DFT results

formula & symmetry & case & theory & remark & result & lab value \\
\hline
CaHg$_2$Cd$_2$S$_5$ (calcium mercury cadmium sulfide) & Imm2 & - & DFT-HSE06 & without LO-TO splitting & highest Γ-point phonon frequency 326 cm^-1 & - \\
ordered Zr$_{0.75}$Ti$_{0.25}$S$_2$ & R-3m & - & r2SCAN+D3(BJ) & - & atomic volume 22 Å³ per atom & - \\
Be$_3$HgS$_4$ (beryllium mercury sulfide) & P-43m & - & DFT-r2SCAN & - & m$_e$* 0.22 m_e & - \\
Ca2AgSn & Fm-3m & - & DFT-HSE06 & - & atomic volume 27 Å³ per atom & - \\
ordered InAl$_{0.75}$Ga$_{0.25}$O$_3$ & P-1 & - & DFT-PBEsol & - & modulus of rigidity (Hill average) 101.1 GPa; polycrystalline Young's modulus (Hill) 260.2 GPa; VRH Poisson's ratio 0.287; longitudinal sound velocity v$_l$ (polycrystalline) 7.138 km/s; speed of sound (shear waves, polycrystal) 3.898 km/s & - \\
Cl2 S1 Sr2 & P-3m1 & - & rVV10 & doubtful: it relaxed to a cell whose proportions differ from the given one's by over 8% & elastic constant C$_{13}$ 30.27 GPa; elastic constant C$_{33}$ 25.90 GPa; elastic constant C$_{44}$ 26.04 GPa; VRH Poisson's ratio 0.308 & - \\
ordered HfS$_{0.5}$Se$_{1.5}$ & P-1 & - & DFT-HSE06 & - & calculated E$_g$ (direct) 1.190 eV & HfS0.5Se1.5 (alloy, P-3m1): band gap 1.35 eV (300 K, optical absorption edge) \\
Hg4CdSe2Te3 & Imm2 & +1% biaxial strain in the (010) plane & SOGGA & - & calculated bandgap energy 0.0 eV & - \\
chalcopyrite MgSiSb$_2$ & - & - & DD-r2SCANH & - & calculated E$_g$ (direct) 1.534 eV & - \\
La2TeSeCl2 & Pmm2 & - & DFT (LDA) & doubtful: it includes the strain energy of another functional's geometry & mixing enthalpy with respect to Pmmn LaSeCl and Pmmn LaTeCl 47.86 meV per atom & - \\
ordered ZnS$_{0.8}$Te$_{0.2}$ & R3m & - & DFT-r2SCAN & - & calculated bandgap energy 0.7 eV & - \\
ordered Mg$_{0.5}$Zn$_{0.5}$O & R-3m & +0.8% [0001] uniaxial strain & PBEsol on HSE06 bands + SOC & - & electron mobility averaged over all directions at 300 K 217.2 cm²/(V s); electron mobility along the stress direction at 300 K 220.8 cm²/(V s); electron mobility μ$_e$ at 300 K averaged over directions normal to the stress axis 215.5 cm²/(V s) & - \\
ordered Ge$_{0.5}$Si$_2$Sn$_{0.5}$C$_2$ & P3m1 & - & optB88-vdW & doubtful: it includes the strain energy of another functional's geometry & formation energy per atom 0.3 eV atom⁻¹ & - \\
Ac1 Ag1 H1 P1 & P4/nmm & - & SevenNet-0 (machine-learned potential) & - & softest optical mode frequency at q = 0 (negative if unstable) 56.57 cm^-1 & - \\
BaCdO$_{2}$ & Pnma & on the lattice of SrCdO2 & DFT-PBEsol & without LO-TO splitting & highest Γ-point phonon frequency 540 cm^-1 & - \\
W$_2$SnP (tungsten tin phosphide) & P4mm & - & DFT-r2SCAN & - & softest optical mode frequency at q = 0 (negative if unstable) 111.6 cm^-1 & - \\